Computed values

compound; symmetry; case; observed; functional; remark; result
CdZn3S2Te2; Cmm2; +0.5% [001] uniaxial strain; -; r²SCAN; -; volume 25.3 Å³/atom
ilmenite-type ZnSnO3; R-3; -; -; PBE; -; volume 12.1 Å³/atom
elpasolite Rb2KScF6; -; -; -; WC; -; theoretical band gap 6.61 eV
rock-salt AgBr; Fm-3m; -; AgBr (phase not stated): smallest direct gap = 4.44 eV (4.2 K, exciton peak plus binding energy, optical absorption); GW (G0W0@PBE); -; theoretical smallest direct gap 3.684 eV
rock-salt ZnO; Fm-3m; -; ZnO (P63mc): highest zone-centre phonon = 552 cm⁻¹ (the silent B1 mode, at 10 K, by inelastic neutron scattering, on a single crystal); PET-MAD-S 1.6+D3(BJ) (machine-learned potential); without LO-TO splitting; highest zone-center phonon frequency 270 cm-1
Ni3Sn; R-3m; -; Ni3Sn (LT, P63/mmc): formation enthalpy = -93.8 kJ/mol (298 K); LDA; doubtful: it includes the strain energy of another functional's geometry; formation energy 0.39 eV/atom
CuIn3As2Se2; P-4m2; -1.5% [110] uniaxial strain; -; PBEsol; -; "lattice constant a 4.207 Å; lattice constant c 11.77 Å; density 5.710 g/cm³; mean distance to the nearest neighbour 2.539 Å; shortest distance from Se to its first shell of neighbours 2.415 Å; longest distance from Se to its first shell of neighbours 2.636 Å"
SiGe; Cm; +4.5% shear deformation between [010] and [001]; Si0.5Ge0.5 (alloy, amorphous): optical gap = 1.43 eV (film, hydrogenated a-Si,Ge:H, about 50 at.% Ge, magnetron sputtered, Tauc plot); PBEsol; -; theoretical band gap 0.23 eV
MgS3; P-421m; -; -; PBEsol; -; "density 2.212 g/cm³; mean distance to the nearest neighbour 2.184 Å; lattice constant a 6.641 Å; lattice constant c 4.101 Å; mean distance from the Mg site to its 12 nearest neighbours 3.363 Å"
MoSSe; P-6m2; -0.5% uniaxial strain along [0001]; MoSSe (P3m1): highest zone-centre phonon = 442 cm⁻¹ (film, 1 layer, 10 K, Raman); GFN1-xTB (tight binding); "doubtful: it relaxed to a cell whose proportions differ from the given one's by over 8%; without LO-TO splitting"; highest zone-center phonon frequency 390 cm-1
rock-salt InN; Fm-3m; -; InN (P63mc): Debye temperature = 660 K (calorimetric, fit over narrow temperature range, heat capacity Debye fit); r²SCAN; -; "Poisson's ratio (Hill average) 0.259; longitudinal speed of sound in a polycrystal 6.232 km/s; transverse speed of sound in a polycrystal 3.553 km/s; elastic Debye temperature 504.3 K"
hexagonal close-packed Mg; -; (11-20) in-plane biaxial strain of -2.4%; -; PBEsol; -; strain normal to the (11-20) plane 1.738 %
BaSrZr2O6; R3m; (0001) in-plane biaxial strain of +0.75%; -; MACE-MPA-0 (machine-learned potential); -; volume 15.3 Å³/atom
Sc2AuAlGe2; Pmm2; -; -; PBEsol; -; density of states within about 0.2 eV of the Fermi level 0.442 states/eV per atom
hcp Pd; -; -; Pd (Fm-3m): volume = 14.71 Å³/atom (diffraction); rSCAN; -; volume 15.0 Å³/atom
TmY2Co13C2; P6/mmm; -; -; PBE; -; formation energy -0.15 eV/atom
perovskite KZnF3; -; -1.5% [001] uniaxial strain; unstrained KZnF3 (Pm-3m): volume = 13.29 Å³/atom (diffraction); PBE; -; volume 13.9 Å³/atom
BN; Fmm2; -; BN (hexagonal layered, P63/mmc): smallest direct gap = 6.36 eV (film, 300 K, photocurrent excitation spectroscopy); HSE06@PBE; -; theoretical smallest direct gap 5.928 eV
TaWMo2Se8; Cm; +2.25% [010] uniaxial strain, lateral dimensions fixed; -; LDA; -; "energy relative to the unstrained cell 5.677 meV/atom; uniaxial stress, positive in tension 3.918 GPa"
hcp Au; P63/mmc; -; -; PBEsol; -; "density of states within about 0.2 eV of the Fermi level 0.304 states/eV per atom; mean Fermi velocity 12.61 10⁵ m/s"
MgCd3Te4; Amm2; -; -; WC; -; theoretical smallest direct gap 1.047 eV
BaCoSO; Cmcm; -2% biaxial strain in the (100) plane; -; PBE; -; "longest distance from Ba to its first shell of neighbours 3.293 Å; strain normal to the (100) plane 1.355 %"
MoZrSe4; P-6m2; (0001) in-plane biaxial strain of -2%; -; rev-vdW-DF2; -; "energy relative to the unstrained cell 10.71 meV/atom; mean in-plane stress, positive in tension -3.800 GPa"
rock-salt LaAs; Fm-3m; at 1 GPa; LaAs (Fm-3m) at ambient pressure: volume = 28.72 Å³/atom (diffraction); PET-OMat-S (machine-learned potential); -; volume 29.3 Å³/atom